Calculated properties

tetragonal Cs$_{2}$NiF$_{4}$ (cesium nickel fluoride) (#139) | r2SCAN | V/N: 18.4 Å³ per atom
wurtzite beryllium telluride | HSE06 | theoretical band gap: 2.88 eV; vs experiment: BeTe (zinc blende, F-43m): band gap = 2.8 eV (300 K, indirect, optical reflection)
monoclinic TaNbC$_{2}$ (tantalum niobium carbide) (#12) | LAK | N(E) within ~0.4 eV of E$_{F}$: 0.322 states/eV per atom
monoclinic Zn$_{2}$HfZrN$_{4}$ (zinc hafnium zirconium nitride) (#10) | TASK | theoretical band gap: 2.13 eV
orthorhombic VRuFePt intermetallic (#47) | r2SCAN (remark: doubtful) | net magnetization: 0.63 μ_B/atom
trigonal PbMnZnF$_{6}$ (lead manganese zinc fluoride) (#149) | HSE06+BSE | binding energy of the first direct exciton: 1.360 eV | 589 nm refractive index with excitonic contributions included: 1.659
trigonal GaBiSeO$_{6}$ (#149), using the BiGaTeO$_{6}$ cell parameters | SCAN+rVV10 | harmonic mean of the directional hole effective masses: 0.589 m_0
LaNi (Cmcm) | v2-sregTM | N(E) within ~0.2 eV of E$_{F}$: 0.873 states/eV per atom | ⟨v$_{F}$⟩: 3.758 10⁵ m/s
rhombohedral MgLa$_{2}$MoO$_{6}$ (magnesium lanthanum molybdenum oxide) (#148) | PBEsol+DMFT | long-time d-shell moment in the paramagnet (maximum over sites): 1.727 Bohr magnetons | largest instantaneous d-shell magnetic moment: 2.104 Bohr magnetons
orthorhombic Sc$_{4}$In$_{3}$Te (scandium indium telluride) (#65) | PET-OMat-S (machine-learned potential) (remark: without LO-TO splitting) | ω$_{max}$(Γ): 216 cm⁻¹
monoclinic C$_{24}$H$_{16}$S$_{2}$ (#14), external pressure of 0.5 GPa | SCC-DFTB+LJ (tight binding) (remark: doubtful) | harmonic mean of the directional hole effective masses: 5.031 m_0
orthorhombic Ti$_{3}$SiB (#63), external pressure of 6 GPa | HSEsol | theoretical band gap: 0.00 eV
SnS2, sheet, +2% biaxial strain in its plane | SCAN | strain energy per atom: 8.948 meV per atom | average in-plane stress (tensile positive): 1.815 N/m
orthorhombic CuLaBaS$_{2}$Te (#63) | PET-OMAD-S (machine-learned potential) | lowest optical-branch frequency at the BZ center (negative for an imaginary mode): 22.28 cm⁻¹
hexagonal La$_{3}$Rh$_{2}$NiSn$_{3}$ intermetallic (#189) | PBEsol | V/N: 21.9 Å³ per atom
orthorhombic Sr$_{4}$Hf$_{4}$O$_{11}$ (strontium hafnium oxide) (#38), using the Sr$_{4}$Ti$_{4}$O$_{11}$ cell parameters | r2SCAN | 50th-percentile optical transition energy: 8.352 eV
monoclinic La$_{3}$Sn$_{4}$Ge$_{2}$ (lanthanum tin germanide) (#12) | HSE06 | bulk modulus B$_{0}$: 60 GPa
orthorhombic Mn$_{2}$BiSb$_{3}$ (manganese bismuth antimonide) (#42) | MACE-MPA-0 (machine-learned potential) | bulk modulus B$_{0}$: 48 GPa
tetragonal PICl$_{6}$ (#113), external pressure of 8 GPa | r2SCAN+D3(BJ) | V/N: 22.5 Å³ per atom
hexagonal RbBeP (rubidium beryllium phosphide) (#194) | optPBE-vdW | formation enthalpy: -0.49 eV/atom
orthorhombic cesium lead bromide | r2SCAN | theoretical band gap: 3.28 eV
triclinic C$_{4}$H$_{6}$Cl$_{10}$Ge$_{4}$ (#2), +1% uniaxial deformation along [010], cell otherwise fixed | HISS | theoretical band gap: 5.97 eV
Ti4VC2N3 (R3m) | r2SCAN | N(E) within ~0.2 eV of E$_{F}$: 0.328 states/eV per atom
triclinic C$_{20}$H$_{14}$N$_{2}$ (#2), external pressure of 3 GPa | r2SCAN+D3(BJ) | V/N: 7.8 Å³ per atom; vs experiment: C20H14N2 (P-1) at ambient pressure: volume = 9.23 Å³/atom (293 K, diffraction)